Simulation summary

Al2 Ga2 P1 Sb3 (space group Amm2) by PET-OMAD-S (machine-learned potential) → incompressibility 56 GPa
beta-InSe (space group P63/mmc), sheet, 3 layers by PBE+D3(BJ) → E_vac − E_CBM 4.69 eV [experiment: InSe (layered, R3m): electron affinity = 4.45 eV (few layers)]
B2 SrCd, neutral strontium vacancy, 32 atoms/cell by DFT (PBEsol) → N(E) within ~0.4 eV of E_F 0.765 states/eV per atom
NbW2Mo2 (space group Cm) by r2SCAN meta-GGA → N(E) within ~0.2 eV of E_F 0.434 states/eV per atom
Ge2 O6 Sn1 (space group C2) by DFT (PBEsol) → incompressibility 28 GPa
stannous oxide, neutral tin vacancy in a sheet, 36 atoms/cell by PBE+D3 (remark: doubtful) → vacuum work function 5.10 eV
Zn3S2Se (space group P3m1), (11-20) surface, 7.7 Å film by PET-OMat-S (machine-learned potential) → E_surf 0.35 J m-2
Bi1 Ga1 Mg4 (space group R-3m) by DFT (PBE) → N(E) within ~0.4 eV of E_F 0.178 states/eV per atom
C2 Ta1 V1 (10-10) surface (space group R-3m), thickness t = 3.5 Å by r2SCAN meta-GGA → E_surf 2.86 J m-2
NiSn (space group Pnma), (110) surface, 9.6 Å film by DFT (PBEsol) → mean distance to the closest neighbouring atom 2.506 Å, slab thickness d between the centres of the outermost atoms 9.003 Å, minimum atomic pair distance r_min 2.439 Å
TiGe2O6 (space group C2), (001) surface, 11.6 Å film by DFT (PBEsol) → mean distance to the closest neighbouring atom 1.744 Å, slab thickness d between the centres of the outermost atoms 9.312 Å, minimum atomic pair distance r_min 1.720 Å
Ge1 Si5 (space group P-3m1), aluminum-on-germanium substitution, substitution level 1/8 by HSE06 hybrid DFT (remark: doubtful) → total magnetic moment per cell 0.000 μB, maximum atom-resolved spin moment 0.000 μB